HSE06, on the structure from r2SCAN+U, of the electrons alone, at long wavelengths run on NiWO4 [P-1, triclinic] finished: refractive index = 2.074, birefringence = 0.149
r2SCAN run on ScFePt2 [P4/mmm, tetragonal] finished: shear modulus = 75 GPa, Young's modulus = 196 GPa
the Boltzmann equation for a metal (r2SCAN, scaled by Ziman's formula, with PBEsol's spin-orbit correction) run on Pd3Te4 [R-3m, rhombohedral], spin-orbit: if heavy finished: phonon-limited resistivity at 77 K by Ziman's formula in r2SCAN, with any correction for spin-orbit coupling = 5.09 μΩ cm
HSE06 run on LiNb3O8 [P21/c, monoclinic] finished: calculated least direct gap = 4.78 eV, calculated band gap with spin-orbit coupling = 4.73 eV, density = 5.00 g/cm³, energy above competing phases = -2 meV/atom; vs experiment: band gap 3.89 eV (powder, optical absorption edge)
r2SCAN+rVV10 run on GeSiSe3 [C2/m] finished: bulk modulus = 25 GPa
r2SCAN, Reuss's bound at 300 K run on Dy3Cu3Sb4 [I-43d, cubic] finished: Reuss bulk modulus at 300 K by r2SCAN = 80.1 GPa
HSE06 run on Ag3NSeO3 [R3c, rhombohedral] finished: volume = 15.7 Å³/atom
r2SCAN run on PbSc3Te6 [C2/m, monoclinic], (201) surface plane finished: surface energy = 0.22 J/m2
r2SCAN run on TlLaSe2 [R-3m, rhombohedral] finished: energy of formation = -1.67 eV/atom
r2SCAN+rVV10, from the Fermi surface run on LiMg4Pd4GeSb3 [R3m, rhombohedral] finished: mean plasma frequency = 4.84 eV
r2SCAN run on CuAg2Ge2Si3P6 [I-42m, tetragonal] finished: shear modulus = 45 GPa, Young's modulus = 115 GPa
r2SCAN run on Nb2VMo2ReAl2 [C2, monoclinic] finished: shear modulus = 114 GPa, Young's modulus = 291 GPa
HSE06 run on SrGa2H6 [Pa-3, cubic] finished: net moment = 0.00 μB/atom
r2SCAN run on Fe3Te [Pmmn, orthorhombic] finished: density = 6.96 g/cm³, energy above competing phases = 69 meV/atom, cohesive energy = 4.06 eV/atom, states at Fermi level = 0.49 per eV per atom
r2SCAN+rVV10 run on Lu5Sn3O [I4/mcm, tetragonal] (remark: the magnetic order is undecided) finished: largest atomic moment = 0.07 μB, magnetisation = 0.07 T, size of the spin polarisation at Fermi level = 68 %
Boltzmann equation in the hybrid HSE06 run on Cu2Ta4O11 [C2/c, monoclinic], temperature: 300 finished: mean lattice thermal conductivity in HSE06 at 300 K = 2.63 W/(m K), mean width of the phonons, as a share of their frequency, in HSE06 at 300 K = 2.9 %, share of the lattice thermal conductivity that is tunnelling between modes at 300 K by the Boltzmann equation in HSE06 = 24.56 %
r2SCAN run on Ti4Si2N7 [R-3m, rhombohedral] finished: net moment = 0.00 μB/atom
Boltzmann equation in PET-MAD, on a structure that the potential relaxed and DFT didn't run on NaCuO2 [C2/m, monoclinic], temperature: 300 finished: mean lattice thermal conductivity at 300 K by the Boltzmann equation in a learned potential = 16.83 W/(m K), lattice thermal conductivity in its best direction at 300 K by the Boltzmann equation in a learned potential = 35.06 W/(m K), lattice thermal conductivity in its worst direction at 300 K by the Boltzmann equation in a learned potential = 5.72 W/(m K), ratio of the best direction's lattice thermal conductivity to the worst's at 300 K by the Boltzmann equation in a learned potential = 6.13, mean lattice thermal conductivity with one isotope of each element at 300 K by the Boltzmann equation in a learned potential = 16.96 W/(m K), mean width of the phonons, as a share of their frequency, at 300 K by the Boltzmann equation in a learned potential = 2.10 %
r2SCAN run on Sr5Pd4S [Immm, orthorhombic], (010) surface plane finished: surface energy = 0.38 J/m2
r2SCAN+rVV10 run on Dy5Se6S [C2/m, monoclinic] (remark: 4f moments left out) finished: net moment = 0.00 μB/atom
HSE06, on the structure from r2SCAN+U run on Gd2CuMnO6 [P21/m] finished: electronic permittivity = 5.54
HSE06 run on Cs2Cd2Te3 [C2/c, monoclinic] finished: calculated least direct gap = 2.09 eV
HSE06, intrinsic part, bands filled at 300 K run on LuPdCu3Sn [R3m] finished: spin Hall conductivity in HSE06 = 16 ħ/e S/cm, spin Hall conductivity in HSE06 with the spin along its own flow = 54 ħ/e S/cm
r2SCAN+rVV10 run on Bi3Sb6Te [R3m] finished: plasma frequency along a = 5.16 eV, plasma frequency along b = 5.16 eV, plasma frequency along c = 3.51 eV, highest plasma frequency of any direction = 5.16 eV
r2SCAN run on AlF3 [P6322, hexagonal] finished: energy of formation = -3.82 eV/atom; vs experiment: AlF3 (R-3c): formation enthalpy -1504 kJ/mol (298 K)
r2SCAN+rVV10 run on Au2Cd3 [P-3m1, trigonal] finished: spin polarisation of the current, negative for the minority spin = 0.00 %, root-mean-square Fermi velocity = 11.66 10⁵ m/s, lowest plasma frequency of any direction = 7.16 eV, resistivity times mean free path = 10.9 10⁻¹⁶ Ω m², resistivity times mean free path, along the best axis = 10.7 10⁻¹⁶ Ω m², resistivity times mean free path, along the worst axis = 11.3 10⁻¹⁶ Ω m²
r2SCAN+rVV10 run on WSeS [P-6m2], temperature: 300 finished: mean lattice thermal conductivity with one isotope of each element at 300 K by the Boltzmann equation in r2SCAN = 96.62 W/(m K), share of the heat-carrying phonons' scattering that is by four-phonon collisions at 300 K by the Boltzmann equation in r2SCAN = 4.0 %, free path beyond which half of the heat is carried at 300 K by the Boltzmann equation in r2SCAN = 299.1 nm
r2SCAN run on BaIr2As2 [I4/mmm, tetragonal], (001) surface plane finished: surface energy = 0.59 J/m2
r2SCANh run on SrCaAuSb [P4/nmm] finished: energy of formation = -1.05 eV/atom
Boltzmann equation in r2SCAN run on Gd3BiO3 [C2/m] finished: share of the lattice thermal conductivity that is tunnelling between modes at 300 K by the Boltzmann equation in r2SCAN = 8.07 %, mean width of the phonons, as a share of their frequency, at 300 K by the Boltzmann equation in r2SCAN = 3.19 %
r2SCAN+rVV10 run on zinc-blende HgO finished: density = 10.28 g/cm³, energy above competing phases = 196 meV/atom, cohesive energy = 2.05 eV/atom, states at Fermi level = 0.07 per eV per atom; vs experiment: HgO (Pnma): density 11.14 g/cm³ (298 K), cohesive energy 401.32 kJ/mol (enthalpy of atomisation at 298 K)
r2SCAN+U run on Na3CaFe2(PO4)3 [P-1] finished: energy of formation = -2.51 eV/atom